Calculated properties

- Mg$_2$Si [Fm$\bar{3}$m, no. 225]: revPBE long-wavelength transverse optical (TO) phonon frequency 266 1/cm; vs experimental value: zone-centre TO phonon 278 cm⁻¹ (infrared absorption maximum)
- Sr-åkermanite (Sr2MgSi2O7) [P-421m], on the r2SCAN structure: r2SCAN0 computed E$_g$^dir 7.71 eV
- zinc-blende HgSe: optB88-vdW bulk modulus B 45 GPa; vs experimental value: bulk modulus 51.7 GPa (zincblende)
- Cr2(SO4)3 [R-3]: vdW-DF-cx E$_f$ -1.54 eV per atom; vs experimental value: formation enthalpy -3025 kJ/mol, or -1.8442 eV/atom (298 K)
- SmCrO3 [Pnma]: r2SCANh (remark: 4f levels left out) computed energy gap 3.88 eV
- FeNaO$_2$ [Pna2$_1$, no. 33]: vdW-DF3-opt2 E$_f$ -1.65 eV per atom; vs experimental value: formation enthalpy -698.3 kJ/mol (orthorhombic, 298 K)
- wolframite-type MnMoO4 [P2/c]: PBE0 computed energy gap 3.55 eV
- FeSi2 [Cmce]: PBE0 V/N 12.0 A^3/atom; vs experimental value: volume 12.54 Å³/atom (diffraction)